Simulation summary

Measurements on AgVO3 (C2/c) find a volume of 14.08 Å³/atom (diffraction). β-silver vanadium trioxide [Cm] was studied in r2SCAN+rVV10, where its mean atomic volume equals 12.2 Å³/atom. LuYO4 [Cm] was studied in G0W0@r2SCAN, before the exciton, where its computed fundamental gap from G0W0 without electron–hole interaction equals 6.41 eV. Within r²SCAN, the (111) face of Sn3HfCu8S12 [P1] is found to have a surface energy of 0.40 J m⁻². Within r²SCAN, Ga6Ru5Mg [Immm] is found to have a shear modulus of 90 GPa and a Young's modulus (Y) of 233 GPa. Within r²SCAN, the (331) face of SrBa2SeO6 [Fm-3m] is found to have a surface energy of 1.00 J m⁻². Within r2SCAN+rVV10, Cr2PrSi2C [P4/mmm] (remark: 4f moments left out) is found to have a maximum magnetic moment on an individual atom of 1.47 μ_B, a magnetic polarization J of 0.00 T, an absolute spin polarisation at the Fermi level of 0.00 % and an energy change from FM to the most stable non-FM ordering of -14 meV per magnetic atom. inverse trirutile WCr2O6 [P4_2/mnm] was studied in r²SCAN, where its bulk modulus equals 233 GPa. Within HSE06, AlInZnS4 [P2_1/m] is found to have a computed minimum direct band gap of 3.43 eV and a computed Eg (with SOC) of 3.26 eV.